When monoclinic V5B4S4 (#6) is calculated with GGA-PBE, the total magnetic moment per atom is 0.0 μB per atom.
When orthorhombic CoCrO2(OH)2 (#26) is calculated with r²SCAN, the maximum local moment m_max is 2.37 Bohr magnetons, the μ_0M_s is 0.00 T and the energy gain of the FM state over the most stable alternative spin configuration is -21 meV per magnetic atom.
We ran the RPA on formation and cohesion (on PBEsol's orbitals) on orthorhombic Pt2PdSi (#74) and found that its ACFDT-RPA formation energy is -0.53 eV per atom.
When tetragonal Y2Ti2O5S2 (#139) is calculated with r2SCAN+rVV10, the VB-edge O(p) orbital fraction is 9 %.
We ran r²SCAN on rhombohedral Ra2PaSbO6 (#146) and found that its mean atomic volume is 18 Å³/atom.
We ran HSE on Ba3Fe2O7 (Cmce) and found that its mean atomic volume is 14 Å³/atom.
When trigonal ErAgP2Se6 (#163) is calculated with r2SCAN+rVV10, the theoretical density is 5.35 g/cm³ and the energy above the convex hull of competing phases is -26 meV/atom.
When rhombohedral Bi2TeCl (#166) is calculated with r2SCAN+rVV10, the mean atomic volume is 34 Å³/atom.
When ScCrBr6 (P-31c) is calculated with r2SCAN+rVV10, the mean atomic volume is 28 Å³/atom.
We ran GGA-PBE on tetragonal SrRu2As2 (#139) and found that its mean atomic volume is 20 Å³/atom.
We ran r2SCAN+rVV10 on triclinic CsC2N3 (#1) and found that its calculated band gap Eg is 3.0 eV.
We ran r²SCAN on orthorhombic Ac2SnO2S3 (#62) and found that its total magnetic moment per atom is 0.0 μB per atom.
We ran r²SCAN on hexagonal Hf9Re4Cu (#194) and found that its mean atomic volume is 19 Å³/atom.
When filled skutterudite CeFe4P12 (#204) (compare: mixture) is calculated with GGA-PBEsol, the V_PBEsol is 13.44 Å³/atom and the PBEsol formation energy is -0.792 eV per atom.
Measurements on Li2CaGeO4 (I-42m) find a volume of 10.89 Å³/atom (diffraction). We ran r²SCAN on Li2CaGeO4 (I-42m) and found that its mean atomic volume is 11 Å³/atom.
When TaReRu2 (Fm-3m) is calculated with r²SCAN, the enthalpy of formation is 0.1 eV per atom.
Measurements on IrCuB (Fdd2) find a volume of 11.74 Å³/atom (diffraction). We ran GGA-PBE on orthorhombic IrCuB (#43) and found that its mean atomic volume is 12 Å³/atom.
Experiment gives Bi (R-3m) a volume of 35.38 Å³/atom (diffraction). We ran r2SCAN+rVV10 on bcc Bi and found that its mean atomic volume is 31 Å³/atom.
When orthorhombic LaNi4Si (#65) is calculated with GGA-PBE, the enthalpy of formation is -0.5 eV per atom.
When ErSbTe3 (R3m) is calculated with r2SCAN+rVV10, the enthalpy of formation is -0.9 eV per atom.
When orthorhombic RbAuTe (#51) is calculated with HSE, the calculated band gap Eg is 2.0 eV.
When Li2MgSiSe4 (Pc) is calculated with r2SCAN+rVV10, the calculated band gap Eg is 3.2 eV.
We ran r²SCAN on Ra2HfO4 (I4/mmm) and found that its total (electronic + ionic) dielectric constant is 28.
We ran r²SCAN on Sr6Mn5Re6O32 (R-3) (remark: the magnetic order is undecided) and found that its total magnetic moment per atom is 0.1 μB per atom.